Computed values

[PET-OMAD-S (machine-learned potential)] Ge2SSe (space group P4/mmm): E_f = -0.25 eV atom⁻¹
[PBEsol] RbBrI6 (space group No. 166): m_e* = 0.22 mₑ
[PBEsol] GaAl2P3 (space group No. 156), uniaxially strained by -0.8% along [0001]: volume per atom = 20.3 Å³/atom
[rVV10] C8H10N2O6 (space group P1): calculated band gap E_g = 2.68 eV
[HSE06+D3] Rn (space group Fm-3m): calculated band gap E_g = 6.07 eV
[rMGGAC] Ba2MnNbO6 (space group No. 225), collinear AFM, moments changing sign from one (001) plane to the next: calculated band gap E_g = 0.00 eV
[r2SCAN] Zr2Ta4Mo2Si3Ge (space group No. 5): calculated band gap E_g = 0.00 eV
[HSE06] BaLaNiSbO6 (space group Cm), at 8 GPa: maximum spin magnetic moment on a single atom = 1.727 μ_B
[PBEsol] LaAlGe (lanthanum aluminum germanide) (space group No. 187): calculated density = 5.779 g/cm3, ⟨d_NN⟩ = 2.741 Å, a-axis lattice constant = 4.280 Å, cell length c = 4.320 Å, La-site bond length averaged over the 12 nearest neighbours = 3.282 Å
[vdW-DF2] Hf5Cd4Al (space group No. 123), biaxial ε_∥ = +0.5%, (001) plane: density of states within about 0.2 eV of the Fermi energy = 0.910 states/eV per atom
[vdW-DF-cx] TeAsI (space group No. 8), ordered, space group Pm, 50% unlike pairs (remark: doubtful: it includes the strain energy of another functional's geometry): total-energy difference E − E(ordered P21/m) = -10.30 meV atom⁻¹
[HSE06+D3] C6H2B2Cl2O4 (space group No. 2), pressure: 6 GPa: volume per atom = 10.4 Å³/atom [observed: C6H2B2Cl2O4 (P-1) at ambient pressure: volume = 13.04 Å³/atom (100 K, diffraction)]